{"compound": "Sc2YLuO6", "space_group": "P4/mmm", "method": "SevenNet-0 (machine-learned potential)", "heat of formation [eV atom⁻¹]": -3.03}
{"compound": "BiSeI", "space_group": "Pnma", "system": "on the lattice of BiSI", "method": "LDA", "remark": "doubtful", "mh* (harmonic average over directions) [m_e]": 0.527}
{"compound": "Ge2HfTiO6", "space_group": "Amm2", "method": "GGA-PBEsol", "heat of formation [eV atom⁻¹]": -2.39}
{"compound": "WPt3", "space_group": "I4/mmm", "system": "-2.25% biaxial strain in the (001) plane", "method": "RPBE", "calculated band-gap energy [eV]": 0.00}
{"compound": "SnSSe", "space_group": "R3m", "system": "+0.8% uniaxial strain along [1-100]", "method": "GGA-PBE", "E_strained − E_unstrained [meV/atom]": 0.295, "tension-positive uniaxial stress [GPa]": 0.440}
{"compound": "SnSiO4", "space_group": "Cmmm", "system": "on the lattice of GeSiO4", "method": "PBEsol+U", "calculated smallest direct gap [eV]": 3.910}
{"compound": "FeAsS", "space_group": "P21/c", "system": "+1% biaxial strain in the (100) plane", "method": "PET-MAD-S 1.6 (machine-learned potential)", "E_strained − E_unstrained [meV/atom]": 3.359, "average in-plane normal stress (+ tensile, − compressive) [GPa]": 3.648}
{"compound": "Sn2SiGeSe8", "system": "sheet, +4.8% biaxial strain in its plane", "method": "PET-OMat-S (machine-learned potential)", "E_strained − E_unstrained [meV/atom]": 41.77, "mean in-plane 2D stress (positive = tensile) [N/m]": 3.112}
{"compound": "TaN", "space_group": "P63/mmc", "system": "on the lattice of MoN", "method": "LAK", "remark": "doubtful", "average band velocity magnitude at EF [10⁵ m/s]": 5.069}
{"compound": "CoAgCu6", "space_group": "P4/mmm", "system": "-2% biaxial strain in the (001) plane", "method": "GGA-PBE", "net spin moment [Bohr magnetons per atom]": 0.15}
{"compound": "PdTe2", "space_group": "P-3m1", "experiment": "plasma energy = 4.5 eV (roughly, in the basal plane, at a low temperature, from the optical conductivity's spectral weight, on a single crystal), plasma energy = 4.5 eV (in the basal plane, 10 K, infrared reflectivity)", "method": "PBE+D3(BJ)", "C13 [GPa]": 53.52, "C33 [GPa]": 89.86, "C44 [GPa]": 38.02, "direction-averaged Drude plasma frequency [eV]": 5.980, "ħω_p,ab [eV]": 6.143, "Drude plasma energy ħω_p along the c axis [eV]": 5.640}
{"compound": "In9ScLu2", "space_group": "P-3m1", "system": "-0.8% biaxial strain in the (11-20) plane", "method": "GGA-PBE", "density of states N(E) averaged over approximately EF ± 0.4 eV [states/eV per atom]": 0.438, "average in-plane normal stress (+ tensile, − compressive) [GPa]": -0.817}